DFT results

According to HSE06, CaPbGeO4 [Fdd2] has an average volume per atom of 15.1 Å3/atom.

According to r2SCAN+rVV10, ordered Sn0.625Ge0.375O [Pmm2] has an average volume per atom of 15.9 Å3/atom.

At the PET-OMAD-S (machine-learned potential) level, MoTi2P2 [P4/mbm] shows an average volume per atom of 13.7 Å3/atom.

At the r2SCAN level, TiCa2SiSe2O12 [C2] shows an average volume per atom of 11.5 Å3/atom.

At the SevenNet-l3i5 (machine-learned potential) level, ZnAgSr2 [P4/mmm] shows an average volume per atom of 30.9 Å3/atom.

At the r2SCAN level, Pd2NiAu [P4/mmm] shows an average volume per atom of 14.6 Å3/atom.

At the r2SCAN level, NiPd5 [C2/m] shows an average volume per atom of 14.4 Å3/atom.

According to r2SCAN+D4, Bi2Sr2O2Te3 [C2/m] has an average volume per atom of 28.1 Å3/atom.

According to HSE12s, PdCuTa10 [P-1] has an average volume per atom of 17.4 Å3/atom.

According to PBEsol, CeYAg4In2 [P4/mmm] has an average volume per atom of 20.9 Å3/atom.

At the PET-OMAD-S (machine-learned potential) level, Ga6Y [P4/nbm] shows an average volume per atom of 18.5 Å3/atom. When it is measured, the volume is 19.07 Å³/atom (diffraction).

According to r2SCAN, RbCsGeCl3Br [Amm2] has an average volume per atom of 34.1 Å3/atom.